[r2SCAN+D3(BJ)] orthorhombic silicon disulfide (space group Ibam, No. 72): cell parameter a = 5.488 Å, unit-cell edge length b = 9.582 Å, length of lattice vector c = 5.512 Å, mass density = 2.113 g/cm^3, average nearest-neighbour interatomic distance = 2.128 Å; vs experimental value: a = 5.564 Å (structure determination, on the paper's own axes), density 2.04 g/cm³ (orthorhombic)
[r2SCAN meta-GGA] Al4 Ni1 Rh1 Ru2 (space group Pmm2, No. 25): dimensionless electron–phonon coupling λel-ph = 0.098, conduction-electron mean free path at room temperature = 35.54 nm
[r2SCAN meta-GGA] Cu3 Li1 (space group Pmm2, No. 25): mass density = 7.042 g/cm^3, average nearest-neighbour interatomic distance = 2.523 Å, cell parameter a = 2.523 Å, unit-cell edge length b = 4.170 Å, length of lattice vector c = 4.428 Å, average Li-site bond length (12 nearest neighbors) = 2.547 Å
[rMS-RPBEl] Li1 Mg2 Ni1 (space group P4/mmm, No. 123): volume per atom = 16.4 Å3/atom
[HSE06 hybrid DFT] Ga1 In1 Te2 (space group P4/mmm, No. 123), at a pressure of 6 GPa: average DOS within approximately ±0.2 eV of the Fermi level = 0.354 states/eV per atom
[PET-OMAD-S (machine-learned potential)] Be1 Cd2 Mg1 Te4 (space group Cm, No. 8): volume per atom = 30.7 Å3/atom
[HISS+SOC] Ga1 Ge1 La2 (space group Fm-3m, No. 225): lowest ω_opt(Γ) (< 0 if imaginary) = 111.3 cm-1
[DFT (PBEsol)] Ag1 P2 Zr6 (space group P-62m, No. 189): average DOS within approximately ±0.2 eV of the Fermi level = 0.871 states/eV per atom, Voigt–Reuss–Hill shear modulus = 60.28 GPa, Young's modulus (Voigt–Reuss–Hill average) = 157.3 GPa, stiffness matrix element C11 = 212.5 GPa, stiffness matrix element C12 = 98.83 GPa, stiffness matrix element C13 = 100.6 GPa
[MACE-MPA-0 (machine-learned potential)] Au1 La1 Sb1 (space group P6₃mc, No. 186) (remark: without LO-TO splitting): highest Γ-point phonon frequency = 141 cm-1
[DFT (PBEsol)] BaZnInSn (space group R3m): θD from elastic constants = 173.4 K
[r2SCAN meta-GGA] F6 Ni1 Zr1 (space group Fm-3m, No. 225), +0.75% biaxial strain parallel to (001) (remark: without LO-TO splitting): highest Γ-point phonon frequency = 657 cm-1
[HSE06 hybrid DFT] Cd2 Mg3 S2 Te3 (space group R3m, No. 160), +2% biaxial strain parallel to (0001): cell parameter a = 4.468 Å, length of lattice vector c = 53.37 Å, mass density = 4.020 g/cm^3, average nearest-neighbour interatomic distance = 2.670 Å, shortest Te–neighbor distance in the first coordination shell = 2.765 Å, longest Te–X distance (X = first-shell neighbor) = 2.800 Å